Computed values

zinc-blende InP (space group F-43m), +3% biaxial strain in the (001) plane, other dimensions held by DFT (PBE) → theoretical direct band gap 0.278 eV [lab value: unstrained InP (cubic, F-43m): band gap 1.34 eV (293 K)]
LiOH (space group P4/nmm), -1% biaxial strain in the (001) plane by GW (G₀W₀@PBE) → theoretical direct band gap 7.541 eV
B1 N1, ultrathin sheet, in-plane strain: +2.4%, biaxial by DFT (PBE) → theoretical direct band gap 4.490 eV
S1 Se1 Zr1, ultrathin sheet by HSE06 hybrid DFT → theoretical direct band gap 1.402 eV
trigonal Te by PBE+D3(BJ) (remark: doubtful: the gap is so narrow that the bands may be crossed or inverted) → theoretical direct band gap 0.028 eV [lab value: band gap 0.34 eV (direct)]
ordered Sn$_{0.5}$Si$_{0.5}$O$_{2}$ (space group P2, No. 3) by DFT (PBE) → theoretical direct band gap 2.795 eV
As1 Hg3 I1 Se4 (space group P6$_{3}$mc, No. 186), pressurized to 4.5 GPa by HSE06@PBE → theoretical direct band gap 2.090 eV
ordered Ga$_{0.5}$Al$_{0.5}$As$_{0.5}$Sb$_{0.5}$ (space group P3m1, No. 156) by DFT (PBE) (remark: doubtful: the gap is so narrow that the bands may be crossed or inverted) → theoretical direct band gap 0.112 eV
Bi2 Cl1 O4 Y1 (space group P4/mmm, No. 123) by GW (G₀W₀@PBE) → theoretical direct band gap 2.439 eV
GeSb2S4, sheet by HSE06@PBE → theoretical direct band gap 0.819 eV
forsterite (Mg$_{2}$SiO$_{4}$) (space group Pnma, No. 62), pressurized to 4.5 GPa by r2SCAN meta-GGA → theoretical direct band gap 5.796 eV [lab value: Mg2SiO4 (forsterite, Pnma) at ambient pressure: band gap 8.7 eV (300 K, normal-incidence specular reflectance)]
Pt2 S3 Se3 Sn1, ultrathin sheet by HSEsol → theoretical direct band gap 1.328 eV
kieserite-type MgH$_{2}$SeO$_{5}$ by PW91 → theoretical direct band gap 3.784 eV
H1 Li1 (space group Fm-3m, No. 225), ε$_{biax}$ = +2% in the (001) plane by DFT (PBE) → theoretical direct band gap 2.950 eV
ordered In$_{0.5}$Ga$_{0.5}$Te, ultrathin sheet by HSE06@PBE → theoretical direct band gap 1.856 eV
Ba3MgNb2O9 (space group P-3m1) by DFT (PBEsol) → theoretical direct band gap 3.031 eV
orthorhombic SrHfO$_{3}$ (space group Pnma, No. 62), ε$_{biax}$ = +1.2% in the (001) plane by DFT (PBE) → theoretical direct band gap 4.230 eV [lab value: SrHfO3 (Pnma): band gap 6.1 eV (film, spectroscopic ellipsometry)]
Cd3HgS4 (space group P3m1) by HSE06@PBE → theoretical direct band gap 1.313 eV
zinc-blende Si$_{0.5}$Ge$_{0.5}$ by r2SCAN+rVV10 → theoretical direct band gap 2.187 eV
PbGe2SiO8 (space group Cmm2) by HSE03 → theoretical direct band gap 2.303 eV
Al1 Ni2 P1 Ti2 (space group R3m, No. 160) by GW (G₀W₀@PBE) → theoretical direct band gap 0.810 eV
Cd1 O6 Zn5 (space group Pmm2, No. 25), ε$_{biax}$ = +0.8% in the (001) plane by DFT (PBEsol) → theoretical direct band gap 0.432 eV
spinel HgAl$_{2}$S$_{4}$, at the lattice parameters of HgCr$_{2}$S$_{4}$ by HSE06 hybrid DFT → theoretical direct band gap 2.513 eV
ordered InOCl$_{0.5}$Br$_{0.5}$ (space group Pmm2, No. 25), shear strain of +0.75% between the [100] and [001] directions by PBE+D3(BJ) → theoretical direct band gap 2.193 eV
In1 Li1 Se1 Te1 (space group I2$_{1}$2$_{1}$2$_{1}$, No. 24), ε$_{biax}$ = +0.75% in the (001) plane by HSE06@PBE → theoretical direct band gap 2.134 eV
K2 O1 Se1 (space group P6$_{3}$mc, No. 186) by GW (G₀W₀@PBE) → theoretical direct band gap 3.051 eV
Al1 As1 O3 (space group R3m, No. 160), pressurized to 3 GPa by HSE06@PBE → theoretical direct band gap 5.708 eV
NaTaS3 (space group Cc), at 2 GPa by mBJ → theoretical direct band gap 0.674 eV
baddeleyite-type NbNO (space group P2$_{1}$/c, No. 14), ε$_{biax}$ = -1.5% in the (001) plane by HSE06@PBE → theoretical direct band gap 3.194 eV [lab value: NbNO (P21/c): band gap 2.1 eV (film)]
ordered Mg$_{0.5}$Cd$_{0.5}$S$_{0.75}$Se$_{0.25}$ (space group Cmmm, No. 65), ε$_{biax}$ = +1% in the (010) plane by r2SCAN meta-GGA → theoretical direct band gap 0.514 eV
wurtzite GaAs (space group P63mc) by GW (G₀W₀@PBE) → theoretical direct band gap 0.974 eV [lab value: GaAs (sphalerite, F-43m): band gap 1.42 eV (298 K)]
rutile (TiO$_{2}$) by PBEsol0 → theoretical direct band gap 3.967 eV [lab value: smallest direct gap 3.2 eV (rutile)]